MgScZn in P6̄2m, #189 | PET-OMat-S (machine-learned potential) (remark: without LO-TO splitting) | ω_max(Γ) 273 cm^-1
InGa₃As₄ in P4̄m2, #115 | MS2 | ΔEf -0.30 eV per atom
Pt₅GeSi₃ in Amm2, #38, keeping the Pt₅PdSi₃ lattice | HSE | theoretical energy band gap 0.00 eV
Na₂OsZnC₆N₆ in Fm3̄m, #225 | MS2 | V/N 18.4 Å³/atom
Nb₂CrMn in Fm3̄m, #225 | PET-OMat-S (machine-learned potential) | Hill shear modulus 72.25 GPa | Young's modulus (Voigt–Reuss–Hill average) 193.6 GPa | elastic tensor component C11 346.5 GPa | elastic tensor component C12 128.0 GPa | elastic tensor component C44 54.47 GPa | ν_VRH 0.339
NaInSe₂ in P3̄m1, #164, (0001) plane strained biaxially by -2% | HISS | theoretical energy band gap 2.36 eV
MgCd₂ZnS₄ in P4̄2m, #111 | HSE | theoretical energy band gap 2.86 eV
CaZrO₃ (calcium zirconate) in R3c, #161 | rigid-ion Morse (force field) | V/N 13.3 Å³/atom [experiment: CaZrO3 (Pm-3m): volume 12.99 Å³/atom (diffraction)]
FePtCu₂ in P4mm, #99 | PET-OMat-S (machine-learned potential) | elastic tensor component C44 98.47 GPa | ν_VRH 0.305 | longitudinal acoustic velocity (polycrystalline average) 4.603 km s⁻¹ | transverse sound velocity vt of the polycrystalline aggregate 2.440 km s⁻¹ | Debye characteristic temperature from elastic data 345.9 K
TaIr2Ni in P4/mmm | HSE | compression modulus 315 GPa
hexagonal zinc sulfide, +1.5% strain applied along the [11̄00] axis | r²SCAN | strain energy Es 1.220 meV/atom | uniaxial stress σ (positive in tension) 1.464 GPa
Lu₃AgO₆ in P2/m, #10 | rMS-RPBEl | me* 0.94 m_0